Computed values

At the optB88-vdW level, SnWSe4 in P2/m shows a density of states within about 0.4 eV of the Fermi level of 0.456 states/eV per atom.

At the ωB97X level, a neutral N interstitial in KH2N in P21212 (32-atom cell) shows a computed widest gap near the Fermi level of 7.826 eV, a computed gap between filled and empty levels of 7.826 eV, a net spin moment of the cell of 1 μB and a largest spin moment on one atom of 0.336 μB.

According to hybrid DFT (HSE06), the (11$\bar{2}$0) face of hexagonal Cu$_{2}$Ta in P6/mmm, No. 191 (thickness t = 4.2 Å) has a density of states within about 0.2 eV of the Fermi level of 0.855 states/eV per atom.

According to DFT-PBEsol, tetragonal PdPt$_{3}$Zr$_{2}$Si$_{4}$ in P$\bar{4}$m2, No. 115 has a density of states within about 0.4 eV of the Fermi level of 0.416 states/eV per atom.

According to HSE06+D3(BJ), a sheet of AlB7N4P4 in Cm (2 layers) has a density of states within about 0.2 eV of the Fermi level of 0.042 states/eV per atom.

At the r²SCAN+SOC level, Hf substituting for Ta in TaRuPd2 in P4/mmm (1 in 8) shows a substitution energy of -0.9 eV.

At the hybrid DFT (HSE06) level, the (010) face of orthorhombic Ga$_{4}$CoIrSc$_{2}$ in Amm2, No. 38 (thickness t = 6.1 Å) shows a computed band gap of 0.0 eV.

According to DFT-PBEsol, As$_{\mathrm{Ge}}$ (next to 1 Ge and 3 Sn) in trigonal Sn$_{5}$Ge$_{7}$ in P3, No. 143 (substitution level 1/21) (remark: doubtful) has a substitution energy of 0.1 eV.

According to hybrid DFT (HSE06), BaAu in Pnma has a density of states within about 0.2 eV of the Fermi level of 0.541 states/eV per atom.

According to PET-MAD-S 1.6 (machine-learned potential), orthorhombic Cs$_{4}$H$_{3}$Br in Pmmm, No. 47 has a volume of 38 Å³ per atom.

According to DFT-PBEsol, orthorhombic Ni$_{2}$RuCoSi$_{2}$ in Pmn2$_{1}$, No. 31 has a volume of 11 Å³ per atom.

In the lab, GeS (Pnma) shows a band gap of 1.8 eV (orthorhombic). At the DFT (LDA) level, orthorhombic GeS in Pnma, No. 62 shows a computed widest gap near the Fermi level of 0.995 eV and a computed gap between filled and empty levels of 0.995 eV.

At the DFT-PBEsol level, the (010) face of orthorhombic Zn$_{6}$HfSc$_{5}$ in Cmmm, No. 65 (thickness t = 14.0 Å) shows a density of states within about 0.2 eV of the Fermi level of 1.099 states/eV per atom.

At the SevenNet-l3i5+D3(BJ) (machine-learned potential) level, monoclinic AgLaCaTe$_{3}$ in P2$_{1}$/m, No. 11 shows a lowest optical phonon at the zone centre (negative if imaginary) of 31.22 cm⁻¹.

According to DFT-PBEsol, Sb$_{\mathrm{S}}$ (site 4 of 5) in rhombohedral Zn$_{5}$Cd$_{2}$S$_{5}$Se$_{2}$ in R3m, No. 160 (substitution level 1/15) (remark: doubtful: the moment doesn't fit the electron count, so bands are partly filled on this k-mesh) has a net spin moment of the cell of 0.750 μB and a largest spin moment on one atom of 0.172 μB.

According to r²SCAN+D3(BJ), Bi substituting for Se (site 4 of 6) in Hf3TiS2Se6 in P3m1 (1 in 18) has a substitution energy of 3.1 eV.

At the HSEsol+SOC level, the (110) face of cubic double perovskite InKCs$_{2}$Cl$_{6}$ (thickness t = 11.5 Å) shows an electron affinity of 2.8 eV.

According to HISS, orthorhombic Hg$_{2}$CdSSe$_{2}$ in Cmc2$_{1}$, No. 36 has a mean electron mass of 0.08 electron masses.

According to PBEsol+DMFT, Li$_{\mathrm{Ti}}$ in rocksalt TiN in Fm$\bar{3}$m, No. 225 (substitution level 1/16) has a largest lasting moment of a d shell in the paramagnet of 0.094 μB and a largest instantaneous moment of a d shell of 1.413 μB.

According to hybrid DFT (HSE06), V$_{\mathrm{Se}}^{0}$ in a sheet of Bi$_{2}$S$_{2}$Se (35-atom host supercell) has an electron affinity of 4.8 eV.

According to HISS, the (100) face of tetragonal SnCd$_{2}$SiP$_{4}$ in I$\bar{4}$, No. 82 (thickness t = 11.5 Å) has an electron affinity of 3.9 eV.

According to r²SCAN+rVV10, a sheet of SrPb2O2Cl2 in C2/m (1 layer) has a mean electron mass of 0.52 electron masses.

According to hybrid DFT (HSE06), the (11$\bar{2}$0) face of trigonal Ge$_{3}$SeTe$_{2}$ in P3m1, No. 156 (thickness t = 4.1 Å) has a computed band gap of 1.3 eV.

In the lab, Cd2P3I (Cc) shows a band gap of 1.83 eV. At the hybrid DFT (HSE06) level, monoclinic Cd$_{2}$P$_{3}$I in C2/c, No. 15 shows a computed smallest direct gap of 2.316 eV.

At the PET-OMAD-S (machine-learned potential) level, V$_{\mathrm{Al}}^{0}$ in tetragonal Al$_{4}$Au$_{4}$Ba$_{3}$ in I$\bar{4}$2m, No. 121 (relative to the pure elements, supercell of 33 atoms) shows a defect formation energy of 1.0 eV.

At the DFT (r2SCAN) level, the (110) face of tetragonal CrMo$_{4}$Ta$_{3}$ in P4/mmm, No. 123 (thickness t = 4.5 Å) shows a mean distance to the nearest neighbour of 2.533 Å, a distance between the film's outermost nuclei of 2.140 Å and a shortest distance between two atoms of 2.334 Å.

According to HSEsol, orthorhombic Ga$_{3}$Hf in Fmmm, No. 69 has a density of states within about 0.4 eV of the Fermi level of 0.216 states/eV per atom.

At the hybrid DFT (HSE06) level, the (001) face of cotunnite-type MnF$_{2}$ in Pnma, No. 62 (thickness t = 6.9 Å) (remark: not the ground state; doubtful: the cells may differ in a second way, such as a distortion that only some of them made, so their differences needn't come from the stated change) shows a surface energy of 0.1 J/m².

According to DFT (r2SCAN), the (110) face of orthorhombic V$_{2}$HfP in Cmcm, No. 63 (thickness t = 12.6 Å) has a work function of 3.8 eV.

At the DFT-PBEsol level, Ir substituting for Cu in T′-La2CuO4 in I4/mmm (1 in 5) shows a density of states within about 0.4 eV of the Fermi level of 0.216 states/eV per atom, a spin polarisation near the Fermi level of -29.49 %, a net spin moment of the cell of 2.275 μB and a largest spin moment on one atom of 0.966 μB.

At the DFT-PBEsol level, tetragonal SnNi$_{6}$Te$_{2}$ in I4mm, No. 107 shows a density of states within about 0.2 eV of the Fermi level of 0.625 states/eV per atom.

According to hybrid DFT (HSE06), Pt$_{\mathrm{Cu}}$ (site 3 of 3) in trigonal Zn$_{3}$Cu$_{2}$Ni in P$\bar{3}$m1, No. 164 (substitution level 1/12) (remark: doubtful) has a substitution energy of -1.1 eV.